First-principles data

NiCoFe2 (P4/mmm, No. 123), (110)-oriented surface, 6.8-Å-thick slab
functional: vdW-DF-C09
work function Φ: 4.6 eV

B2 AlIr (Pm-3m, No. 221), neutral Al antisite on the Ir site (AlIr), supercell of 32 atoms
functional: RPBE
remark: doubtful
density of states N(E) averaged over approximately EF ± 0.4 eV: 0.253 states/eV per atom

WMoTe4 (Pmmn), sheet, 2 layers
functional: HSE06@PBE
ionization energy: 4.8 eV

ordered Ga0.5Al0.5N (Pmn21, No. 31), substitutional O impurity at the N site (ON) (next to 1 Al and 3 Ga), site fraction 1/16
functional: DFT (PBEsol)
substitution energy E_sub: -0.4 eV

GaP, (110)-oriented surface, 5.8-Å-thick slab
functional: DFT (PBEsol)
EA: 5.0 eV
experimental value: electron affinity 3.74 eV ((110) face, photoemission ionisation energy less the band gap)

CaBe2Ge2 (Cmme), Ga substituting for Ge (5-fold site), 1 in 12
functional: PBE+D3(BJ)
remark: doubtful: it includes the strain energy of another functional's geometry
substitution energy E_sub: 0.6 eV

GaInScN3 (P3m1, No. 156)
functional: DFT (PBE)
theoretical minimum direct energy gap: 1.767 eV

Zn4S3Se (P3m1), neutral S vacancy (site 2 of 3), 32-atom cell
functional: DFT (PBEsol)
average outward relaxation of the first-neighbor shell around the defect: -0.190 Å
largest displacement magnitude among host-lattice atoms: 0.654 Å